compound	space group	case	functional	result	measured
B2 NiAl	Pm-3m	-1.6% biaxial strain in the (110) plane	DFT (PBE)	cell volume per atom 12 A^3/atom	unstrained NiAl (Pm-3m): volume 11.96 Å³/atom (diffraction)
CrIn2TiO6	P-6m2	-	DFT (PBEsol)	total magnetic moment per atom 0.3 μ_B/atom	-